Computed values

| Compound | Space group | Theory | Remark | Top optical phonon [cm-1] | experiment |
|---|---|---|---|---|---|
| Bi₂WO₆ (bismuth tungsten oxide) | Cmc2₁ | r²SCAN | has imaginary modes; without LO-TO splitting | 994 | Bi2WO6 (orthorhombic Aurivillius, Pca21): highest zone-centre phonon = 816 cm⁻¹ (powder, 300 K, Raman) |
| Na₂Mn(SO₄)₂·4H₂O | P2₁/c | r²SCAN+U | without LO-TO splitting | 3524 | - |